Formula  Symmetry  Functional  Remark  Magnetic moment [μ_B/atom]  measured
holmium orthoferrite (FeHoO<sub>3</sub>)  -  B3LYP  in its own antiferromagnetic order; 4f moments left out  0.00  saturation moment per atom = 0.0082 μB (orthoferrite, in a saturating field, weak ferromagnetic moment of canted antiferromagnet)
rutile-type O<sub>2</sub>Os  -  HSEsol  in its own antiferromagnetic order  0.00  -
Rb<sub>2</sub>CuCl<sub>4</sub> (rubidium copper chloride)  Cmce  vdW-DF-cx  in its own antiferromagnetic order  0.00  -
NiO<sub>4</sub>S  Cmcm  PBE0  in its own antiferromagnetic order  0.00  -
MnV<sub>2</sub>O<sub>4</sub> (manganese vanadium oxide)  Fd-3m  PBE0  -  0.43  saturation moment per atom = 0.293 μB (spinel)
C14 LaOs<sub>2</sub>  -  r2SCAN+D4  -  0.00  -
AlCu<sub>2</sub>Mn Heusler alloy  -  HSEsol  -  1.02  saturation moment per atom = 0.9 μB (single crystal, 4 K, vibrating sample magnetometer)
rutile O<sub>2</sub>Ru  -  optB88-vdW  -  0.00  -